First-principles data

Compound; Symmetry; Case; Method; Remark; Result; observed
Ti2CN; Cmmm; +4.5% shear, axes [100] and [010]; GFN1-xTB (tight binding); -; "strain energy per atom 7.096 meV per atom; shear stress 5.310 GPa"; -
Fe2BaP2I2; Immm; ε_[100] = -0.5%, uniaxial; MACE-MPA-0 (machine-learned potential); doubtful: it relaxed to a cell whose proportions differ from the given one's by over 8%; volume per atom 30.1 Å³/atom; -
Nb2ZrHfO8; P-4m2; (001) biaxial strain, ε = -1%; PET-MAD-S 1.6 (machine-learned potential); -; volume per atom 10.6 Å³/atom; -
SnHfS4; P-3m1; ε_[11-20] = -0.8%, uniaxial; r2SCAN+D3(BJ); -; mean transverse normal strain 0.172 %; -
W2InCuO8; P2; ε_[001] = +2%, uniaxial; DFT-PBE; doubtful; effective mass of electrons 1.95 mₑ; -
AuAg; Pm-3m; -; MS2; -; volume per atom 17.0 Å³/atom; -
alpha-K2CO3; P6_3/mmc; ε_[0001] = +3%, uniaxial; DFT-PBE; -; mean transverse normal strain -0.604 %; -
cubic CaTiO3; Pm-3m; at 1.5 GPa; DFT-PBEsol; doubtful; directional harmonic mean hole mass ⟨1/mh*⟩⁻¹ 1.122 mₑ; -
Ag2NaBr2I; P3m1; (11-20) biaxial strain, ε = +1%; DFT-PBEsol; -; volume per atom 25.7 Å³/atom; -
HfO2; P-3m1; +3.6% shear, axes [11-20] and [0001]; PBE+D3(BJ); -; "lowest zone-centre optic mode frequency (negative when imaginary) 279.1 cm-1; average ε∞ 4.033; direction-averaged n(0) 2.008"; unstrained HfO2 (phase not stated): electronic permittivity = 4 (refractive index squared), refractive index = 1.95 (infrared)
SnGeSiCO8; Imm2; -; DFT-PBEsol; -; E_f -1.58 eV/atom; -
Nb6As5P; C2; (001) biaxial strain, ε = +1%; DFT-PBEsol; -; "distance from arsenic to the furthest atom in its first coordination sphere 2.647 Å; relative change in the (001) interplanar spacing -0.400 %"; -
Fe3Ca2Ba2HgO8; P4/mmm; -; DFT-PBEsol; -; "density of states within about 0.4 eV of the Fermi energy 0.414 states/eV per atom; spin polarisation of the electronic states near the Fermi level -49.65 %; highest spin moment of any atom 2.746 Bohr magnetons"; -
HfMo2; Fd-3m; -; DFT-PBE; -; lowest zone-centre optic mode frequency (negative when imaginary) 138.1 cm-1; -
KB3C5; Amm2; -; SevenNet-l3i5 (machine-learned potential); -; volume per atom 14.1 Å³/atom; -
SrPbZrRuO6; Pmmm; on the lattice of BaSrZrRuO6; DFT-PBEsol; doubtful; magnetization M 0.18 μB/atom; -
C15 ZrZn2; Fd-3m; -; DFT (r2SCAN); -; lowest zone-centre optic mode frequency (negative when imaginary) 106.9 cm-1; -
YbC6; P6_3/mmc; -; PBE+D3(BJ); doubtful: it includes the strain energy of another functional's geometry; E_f -0.19 eV/atom; -
NiKP3O9; R3; (11-20) biaxial strain, ε = +0.75%; DFT-PBE; -; "cell parameter along the c axis 7.139 Å; volumetric mass density 2.581 g/cm3; mean nearest-neighbour distance 1.660 Å; distance from phosphorus to the closest atom in its first coordination shell 1.501 Å; distance from phosphorus to the furthest atom in its first coordination sphere 1.638 Å; relative change in the (11-20) interplanar spacing -0.345 %"; unstrained NiKP3O9 (R3): a = 10.076, c = 6.962 Å (diffraction)
delta-TiH2; -; ε_[111] = -1.2%, uniaxial; DFT (r2SCAN); -; "a-axis lattice constant 4.415 Å; volumetric mass density 3.851 g/cm3; mean nearest-neighbour distance 1.900 Å; distance from titanium to the closest atom in its first coordination shell 1.900 Å; distance from titanium to the furthest atom in its first coordination sphere 1.916 Å; mean transverse normal strain 0.783 %"; unstrained TiH2 (fcc, Fm-3m): a = 4.461 Å (made under electron beam, 1 Mrad/s, X-ray diffraction), density = 3.75 g/cm³
Ti2SrBaO6; P4/mmm; (110) biaxial strain, ε = -1%; rigid-ion Morse (force field); -; volume per atom 12.3 Å³/atom; -
Ti3WSi2Ge2; Pm; (001) biaxial strain, ε = -3.6%; PET-OMat-S (machine-learned potential); -; volume per atom 14.7 Å³/atom; -
ordered CrSe0.25Te0.75; P4mm; -; PBE+D3(BJ); -; volume per atom 20.3 Å³/atom; -
TiNbAlC; P-6m2; -; DFT-PBEsol; -; E_f -0.70 eV/atom; -
4H-SiC; -; starting from P63mc structure 1; DFT-PBEsol; doubtful: it includes the strain energy of another functional's geometry; structural energy difference relative to the R3m form -1.00 meV per atom; -
TaNbC2; Pmm2; on the lattice of TaNbN2; DFT (LDA); -; theoretical electronic band gap 0.00 eV; -
ε-MoO3; -; ε_[010] = +1.6%, uniaxial; GW (G0W0@PBE); -; theoretical electronic band gap 3.04 eV; unstrained MoO3 (α, orthorhombic, Pnma): optical gap = 3.1 eV (powder, 298 K, approximate, UV-Vis diffuse reflectance)
ZnCoO2; P-6m2; -; rigid-ion Morse (force field); doubtful: it relaxed to a cell whose proportions differ from the given one's by over 8%; B0 145 GPa; -
Al3GaIn2N6; Cm; -; DFT (LDA); -; theoretical minimum direct band gap 1.777 eV; -
In4Se3S; -; sheet, +2% biaxial strain in its plane; HSE06@PBE; -; theoretical minimum direct band gap 1.830 eV; -
In5Ga3N8; Cmm2; -; DFT-PBEsol; -; "a-axis lattice constant 6.777 Å; unit cell dimension b 6.780 Å; cell parameter along the c axis 9.636 Å; volumetric mass density 6.716 g/cm3; mean nearest-neighbour distance 2.046 Å"; -
epsilon-FeSi-type NiSi; -; ε = -4.5% along [111], all other strain components zero; MACE-MPA-0 (machine-learned potential); -; "strain energy per atom 22.24 meV per atom; σ_uniaxial (tensile > 0) -14.95 GPa"; -